## Ru5Ni3 [Cmmm]
SevenNet-0 (machine-learned potential) results
lowest ω$_{opt}$(Γ) (< 0 if imaginary): 42.26 cm⁻¹

## orthorhombic CoAl$_{2}$SO$_{8}$ [Cmmm]
DFT-PBEsol results
density of states N(E) averaged over approximately E$_{F}$ ± 0.4 eV: 0.247 states/eV per atom
spin polarization near the Fermi level: -57.57 %
largest single-site spin moment (m$_{max}$): 0.651 μB

## tetragonal Pd$_{6}$AuCu [P4/mmm]
DFT (r2SCAN) results
G$_{H}$: 49.74 GPa
VRH Young's modulus: 136.5 GPa
second-order elastic constant C$_{11}$: 216.4 GPa
second-order elastic constant C$_{12}$: 160.2 GPa
second-order elastic constant C$_{13}$: 159.4 GPa
second-order elastic constant C$_{33}$: 215.3 GPa

## tetragonal HfTaO$_{4}$ [P4/nmm], at 15 gigapascals
DFT (r2SCAN) results
volume: 10.0 A^3/atom

## Pb5Sn2Te7 [Immm]
SOGGA results
remark: doubtful
orientationally averaged effective hole mass (harmonic average): 0.083 m_0

## 1T-VSe$_{2}$, at 1 gigapascals
DFT (LDA) results
density of states N(E) averaged over approximately E$_{F}$ ± 0.2 eV: 0.805 states/eV per atom
average band velocity magnitude at E$_{F}$: 2.805 10⁵ m/s
spin polarization near the Fermi level: 0.21 %
largest single-site spin moment (m$_{max}$): 0.360 μB

## hexagonal ordered Ta$_{0.5}$Nb$_{0.5}$Ir$_{3}$ [P$\bar{6}$m2], biaxially strained by +4.5% in the (0001) plane
DFT (r2SCAN) results
volume: 15.8 A^3/atom

## tetragonal TaO$_{2}$ [I4$_{1}$/a], shear strain of +4.5% between the [110] and [001] directions
DFT (LDA) results
calculated smallest valence-to-conduction band gap at the same k-point: 0.408 eV
experimental value: TaO2 (P42/mnm): band gap = 0.3 eV (film, spectroscopic ellipsometry)

## Cu2HgSiSeS2Te [Cm], +2% uniaxial strain along [001]
hybrid DFT (HSE06) results
largest S–ligand distance in the first coordination shell: 2.351 Å
average transverse strain: -0.653 %

## anti-Ruddlesden–Popper Ca$_{4}$As$_{2}$O
PET-MAD-S 1.6 (machine-learned potential) results
volume: 22.6 A^3/atom

## tetragonal Mg$_{2}$La$_{2}$Sb$_{2}$C [I4/mmm]
DFT (r2SCAN) results
crystal density: 5.468 g/cc
mean nearest-neighbour (NN) spacing: 2.627 Å
unit cell dimension a: 4.622 Å
c lattice constant: 16.55 Å
mean distance between the carbon site and the 6 closest atoms: 2.375 Å

## trigonal W$_{2}$Si [P$\bar{3}$1m]
DFT-PBEsol results
remark: doubtful: two programs disagree under PBEsol
extinction coefficient κ (λ = 589 nm): 2.533

## LaNiGa3 [I4mm], +1.5% uniaxial strain along [001]
PET-OMat-S (machine-learned potential) results
volume: 19.1 A^3/atom

## orthorhombic BAlPSb [Pmm2]
DFT-PBEsol results
density of states N(E) averaged over approximately E$_{F}$ ± 0.4 eV: 0.262 states/eV per atom
energy per atom referenced to the P$\bar{4}$m2 atomic arrangement: 0.742 meV/atom

## tetragonal WZnAl$_{2}$ [I$\bar{4}$m2]
SCAN results
remark: doubtful: it includes the strain energy of another functional's geometry
ΔH$_{f}$: -0.14 eV atom⁻¹

## NiVO4 [C2/m], +1.5% uniaxial strain along [010]
DFT (r2SCAN) results
unit cell dimension a: 11.48 Å
b-axis lattice constant: 3.727 Å
c lattice constant: 6.436 Å
crystal density: 4.384 g/cc
mean nearest-neighbour (NN) spacing: 1.763 Å
d$_{min}$(V–first shell): 1.625 Å